Calculated properties

| Formula | Space group | Case | Functional | Remark | Result | measured |
|---|---|---|---|---|---|---|
| cubic ZrCo₅ | No. 216 | - | DFT-PBEsol | - | cell length a 6.626 Å; calculated density 8.811 g/cc; mean nearest-neighbor separation 2.465 Å; shortest Co–X distance (X any atom) 2.324 Å | - |
| cubic RbNiF₃ | No. 221 | fixed KNiF₃ cell | DFT-PBEsol | - | maximum atom-resolved spin moment 1.534 Bohr magnetons | - |
| In5NPSb3 | Cm | - | r2SCANh | doubtful | calculated energy gap 0.17 eV | - |
| ZrTiTa12W2 | Fm-3 | +3% uniaxial strain along [110] | DFT-r2SCAN | - | DOS within ~0.4 eV of EF 0.903 states/eV per atom; strain energy 6.991 meV per atom; uniaxial stress (+ tensile, − compressive) 4.153 GPa | - |
| ZnTe | P6422 | at 8 GPa | DFT (LDA) | - | hole conductivity effective mass (directional harmonic mean) 0.247 m_e | ZnTe (zincblende, F-43m) at ambient pressure: hole mass 0.6 m_e |
| hexagonal TiCrAs | No. 189 | - | DFT-HSE06 | doubtful: it includes the strain energy of another functional's geometry | E_f -0.38 eV per atom | - |
| 3R-NbS₂ | No. 160 | +3% uniaxial strain parallel to [11-20] | TASK | - | average electron speed at the Fermi level 2.260 10⁵ m/s | - |
| monoclinic NiWSe₄ | No. 13 | -0.75% uniaxial strain parallel to [100] | DFT-PBEsol | - | volume per atom 18.4 Å³/atom | - |
| orthorhombic Ca₄HgTe₄S | No. 71 | - | DFT-PBEsol | - | volume per atom 29.1 Å³/atom | - |
| trigonal Sr₂ZnO₃ | No. 164 | - | SevenNet-l3i5 (machine-learned potential) | without LO-TO splitting | maximum zone-center phonon frequency (no LO-TO splitting) 441 cm-1 | - |
| monoclinic Hf₂Co₃Ni₄ | No. 12 | -2.4% equibiaxial strain in (010) | PBEsol+DMFT | - | largest screened d-shell local moment in the paramagnetic phase 0.484 Bohr magnetons; largest instantaneous d-shell magnetic moment 1.499 Bohr magnetons; mass enhancement m*/m 1.685 | - |
| LiAgGa2Sn2Se8 | Imm2 | - | AM05 | - | calculated Eg^dir 0.352 eV | - |
| monoclinic Sr₅N₂Se₂ | No. 12 | 6 GPa | DFT-r2SCAN | - | average electron effective mass 0.30 m_e | - |
| tetragonal Y₂MnPt₉ | No. 139 | - | DFT-r2SCAN | not the ground state | volume per atom 16.5 Å³/atom | - |
| triclinic C₄H₅N₃O₅ | No. 2 | - | HSE06+D3(BJ) | doubtful | hole conductivity effective mass (directional harmonic mean) 3.266 m_e | - |
| cubic CoCu₃ | No. 221 | - | DFT-HSE06 | - | maximum atom-resolved spin moment 1.996 Bohr magnetons | - |
| TiCrP8 | C2 | - | LAK | - | DOS within ~0.2 eV of EF 0.327 states/eV per atom; spin polarisation near the Fermi level -55.22 %; maximum atom-resolved spin moment 1.776 Bohr magnetons | - |
| tetragonal LaFeSi | No. 129 | -3% equibiaxial strain in (100) | r2SCAN+SOC | - | calculated energy gap 0.00 eV | - |
| trigonal Co₂Pt | No. 164 | +2% biaxial strain in (0001), no Poisson relaxation | MEAM (force field) | - | strain energy 15.94 meV per atom; mean in-plane stress σ∥ (positive = tensile) 9.408 GPa | - |
| HfGeO4 | I-4m2 | - | DFT (LDA) | - | hole conductivity effective mass (directional harmonic mean) 3.462 m_e | - |
| AgInTe2 | P3m1 | -1.6% biaxial strain in the (0001) plane | DFT-PBEsol | - | volume per atom 32.6 Å³/atom | unstrained AgInTe2 (I-42d): volume 33.02 Å³/atom (diffraction) |
| CoC4N2H4Br2 | Cmmm | - | DFT-HSE06 | doubtful: it includes the strain energy of another functional's geometry | E_f -0.21 eV per atom | - |
| monoclinic Sn₂Pt₃SSe₉ | No. 8 | - | HSE06+D3 | - | calculated energy gap 1.11 eV | - |
| Al5P2As3 | I-4m2 | - | DFT-PBEsol | - | frequency of the lowest Γ-point optical mode (negative values denote imaginary frequencies) 74.19 cm-1; average high-frequency dielectric constant 9.070; direction-averaged n(0) 3.012 | - |
| tetragonal ordered Hf₀.₅Zr₀.₅ZnGa₂ | No. 139 | -0.5% equibiaxial strain in (110) | DFT (LDA) | - | DOS within ~0.2 eV of EF 0.278 states/eV per atom | - |
| orthorhombic FePt₂Mn | No. 47 | - | DFT-r2SCAN | not the ground state | DOS within ~0.2 eV of EF 0.482 states/eV per atom; average electron speed at the Fermi level 5.382 10⁵ m/s; spin polarisation near the Fermi level -51.32 %; GH 84.58 GPa; Young's modulus (Voigt–Reuss–Hill average) 221.8 GPa; maximum atom-resolved spin moment 4.091 Bohr magnetons | - |
| cubic Rb₂InBiI₆ | No. 225 | - | evGW0@r2SCAN | - | calculated Eg^dir 1.137 eV; median of the energy distribution of optical transitions 3.044 eV | - |
| monoclinic WSeTe | No. 12 | C2/m ordering, 55% unlike pairs | PET-OMAD-S+D3(BJ) (machine-learned potential) | - | E_f -0.29 eV per atom | - |
| orthorhombic Mn₅Pt | No. 65 | - | DFT-r2SCAN | - | E_f -0.30 eV per atom | - |
| trigonal SrCd₃Au₄ | No. 156 | - | HISS | - | DOS within ~0.2 eV of EF 0.343 states/eV per atom | - |
| orthorhombic W₂Ru₅Pt | No. 38 | - | DFT-r2SCAN | - | GH 189.3 GPa; Young's modulus (Voigt–Reuss–Hill average) 477.4 GPa; Poisson's ratio (Hill) 0.261; polycrystalline longitudinal sound velocity 6.118 km s⁻¹; shear sound speed (polycrystalline) 3.481 km s⁻¹; θD from elastic constants 475.8 K | - |
| monoclinic BaSr₂S₃ | No. 15 | - | TASK | - | calculated energy gap 3.85 eV | - |